formula	symmetry	system	theory	result	expt.
Ti5CN4	I4/m	-	PBEsol	atomic volume 9.4 Å^3/atom	-
cubic CsPbI3	Pm-3m, No. 221	on the lattice of CsPbBr3	HSE06@PBE	calculated Eg 0.60 eV	-
C15 HfZn2	Fd-3m	-	RPBE	bulk modulus K 104 GPa	-
tetragonal ordered In0.5Ga0.5Te	P4/mmm, No. 123	-	MACE-MPA-0 (machine-learned potential)	Hill-averaged shear modulus GH 19.07 GPa; Young's modulus (Voigt–Reuss–Hill average) 49.97 GPa; elastic stiffness coefficient c11 67.18 GPa; elastic stiffness coefficient c12 36.70 GPa; elastic stiffness coefficient c13 26.15 GPa; elastic stiffness coefficient c33 81.77 GPa	-
GeSi3	Cm	-2% uniaxial strain along [001]	Tersoff (force field)	atomic volume 22.5 Å^3/atom	-
orthorhombic ordered GeS1.5Se0.5	Imm2, No. 44	-	MACE-MPA-0 (machine-learned potential)	atomic volume 20.7 Å^3/atom	-
hexagonal MoGeC2	P63mc, No. 186	at 6 GPa	AM05	N(EF) 0.218 states/eV per atom	-
K2WO4	C2/m	at 3 GPa	MACE-MPA-0 (machine-learned potential)	atomic volume 18.0 Å^3/atom	K2WO4 (C2/m) at ambient pressure: volume 18.36 Å³/atom (diffraction)
rocksalt LaSb	Fm-3m, No. 225	+1.5% biaxial strain in the (001) plane, other dimensions held	r²SCAN	calculated Eg 0.00 eV	unstrained LaSb (NaCl type, Fm-3m): band gap 0 eV (a metal, no gap)
trigonal SrCu2As2	P-3m1, No. 164	-2.4% biaxial strain in the (0001) plane	r²SCAN	atomic volume 20.1 Å^3/atom	-
NaAgHgO2	I4mm	-	PBEsol	enthalpy of formation -0.59 eV atom⁻¹	-
tetragonal ordered InTe0.5Se0.5	P4/mmm, No. 123	-	MACE-MPA-0 (machine-learned potential)	elastic stiffness coefficient c11 52.70 GPa; elastic stiffness coefficient c12 35.30 GPa; elastic stiffness coefficient c13 27.23 GPa; elastic stiffness coefficient c33 47.50 GPa; elastic stiffness coefficient c44 -9.46 GPa	-
monoclinic PdCoGeSi	Pm, No. 6	-	PBE	atomic volume 14.2 Å^3/atom	-
cubic LiPbI3	Pm-3m, No. 221	-	GW (G₀W₀@PBE)	calculated lowest direct band-gap energy E_dir 2.138 eV	-
ZnNi2O4	Fd-3m	+3.6% biaxial strain in the (111) plane	PBEsol	density of states N(E) averaged over approximately EF ± 0.4 eV 0.534 states/eV per atom; highest spin magnetic moment among all atomic sites 0.953 μB	-
rhombohedral KTiPCl	R3m, No. 160	-	PBEsol	average vF 1.020 10⁵ m/s; highest spin magnetic moment among all atomic sites 0.676 μB	-